Simulation summary

HSE06+D3 run on AlZn2AgSe4 (I-4) finished: V/N = 23 A^3/atom
r2SCAN meta-GGA run on Sn14RhMg8BiO40 (Pm) finished: V/N = 13 A^3/atom
r2SCAN meta-GGA run on PbBaTe2 (Fd-3m) finished: V/N = 39 A^3/atom
r2SCAN meta-GGA run on ordered Ba0.5Ca5.5Si2Se5 (P21/m) finished: V/N = 26 A^3/atom
HSE06 hybrid DFT run on CuSiAsS (R3m) finished: V/N = 19 A^3/atom
r2SCAN meta-GGA run on Mg3N2 (R-3) finished: V/N = 14 A^3/atom
r2SCAN+U run on gallium vanadate (GaVO4) (P-1) finished: V/N = 13 A^3/atom
r2SCAN meta-GGA run on Re2CrN2 (P63/mmc), no spin finished: V/N = 10 A^3/atom
HSE06 hybrid DFT run on TiPbSiO5 (C2/c) finished: V/N = 12 A^3/atom
r2SCAN+rVV10 run on In16MnGeAs6Se36 (P1) finished: V/N = 27 A^3/atom
PBE0 run on TcSn2Zr12SiO32 (Fmm2) finished: V/N = 11 A^3/atom
HSE06 hybrid DFT run on Mg6GeO8 (Cmcm) finished: V/N = 10 A^3/atom
r2SCAN meta-GGA run on Cd10GdNaO8S4 (P1) finished: V/N = 19 A^3/atom
r2SCAN+rVV10 run on Ge2SO12Se3 (R-3) finished: V/N = 13 A^3/atom
r2SCANh run on W7NbAlCa7Sr16O48 (P1) finished: V/N = 14 A^3/atom
r2SCAN+rVV10 run on Ga4AlN5 (I-4) finished: V/N = 11 A^3/atom
r2SCAN meta-GGA run on PdBi3Ge2O11 (Pnnn) finished: V/N = 12 A^3/atom
r2SCAN meta-GGA run on Mn4Co2O11 (P-1) finished: V/N = 9 A^3/atom
r2SCAN meta-GGA run on Zr2ScC3 (C2/m) finished: V/N = 13 A^3/atom
r2SCAN meta-GGA run on HgLi2SiO4 (Pc) finished: V/N = 11 A^3/atom
r2SCAN+rVV10 run on Ca7Ba11B12N24 (C2/m) finished: V/N = 17 A^3/atom
r2SCAN meta-GGA run on AlPO4 (P-421c) finished: V/N = 20 A^3/atom [expt.: AlPO4 (P3121): volume = 12.89 Å³/atom (diffraction)]
r2SCAN meta-GGA run on Ti4Zn2N3 (P-3m1) finished: V/N = 12 A^3/atom
r2SCAN meta-GGA run on BiAg7Mg8 (P4/mmm) finished: V/N = 19 A^3/atom